Simulation summary

GW (G0W0 from PBEsol) gives ZnO [F-43m] (at 10 GPa) a calculated band gap of 2.00 eV. In the lab, ZnO (zinc blende, F-43m) at ambient pressure shows a band gap of 3.27 eV.
PW91 predicts that AlGaSc₂N₄ [R3m] has a calculated band gap of 0.72 eV.
HSE06@PBE predicts that Ca2PCl [R-3m] has a calculated band gap of 2.32 eV.
HSE06@PBE predicts that cubic BAs [F-43m] has a calculated band gap of 1.82 eV. Measurements on it find a band gap of 1.82 eV (cubic (zinc blende), single crystal, 300 K, UV-visible absorption).
GGA-PBE gives B1 sodium fluoride (uniaxially strained by +2% along [111]) a calculated band gap of 6.04 eV. Measurements on unstrained NaF (NaCl structure, Fm-3m) find a band gap of 12.0 eV (approximate value).
GW (G0W0 from PBEsol) predicts that antifluorite Na2S [Fm-3m] has a calculated band gap of 4.23 eV.
GW (G0W0 from PBE) predicts that Cd2ZnS3 [P3m1] has a calculated band gap of 2.17 eV.
GGA-PBEsol predicts that sodium indate (NaInO₂) [R-3m] (uniaxially strained by +1% along [0001]) has a calculated band gap of 1.96 eV. Experiment gives unstrained NaInO2 (R-3m) a band gap of 3.9 eV (powder).
PBEsol+SOC predicts that GaAlN2 [R3m] has a calculated band gap of 2.75 eV.
GW (G0W0 from PBE) predicts that NaLi2Sb [Fm-3m] (at 7.5 GPa) has a calculated band gap of 1.62 eV.
PBE0 predicts that zinc-blende boron monophosphide (biaxial ε∥ = +1.2%, (001) plane) has a calculated band gap of 2.42 eV. Experimentally, unstrained BP (zinc blende, F-43m) has a band gap of 2.0 eV.
HSE06@PBE gives GeSi₃ [P3m1] a calculated band gap of 0.93 eV.
GW (G0W0 from PBEsol) gives wurtzite beryllium monoxide [P6₃mc] a calculated band gap of 10.37 eV. As measured, BeO (P63mc) has a band gap of 10.6 eV (wurtzite).
GGA-PBEsol predicts that GaBP2 [P-4m2] (+3% biaxial strain in the (001) plane) has a calculated band gap of 0.57 eV.
HSE06@PBE predicts that GeSiC₂ [P-6m2] has a calculated band gap of 2.09 eV.
GGA-PBEsol gives Sn₅Ba [P6/mmm] (lattice fixed to that of BaAu₅) a calculated band gap of 0.00 eV. When unstrained Sn5Ba (hP6-Sn5Ba type, P6/mmm) is measured, the band gap is 0 eV (a metal, no gap).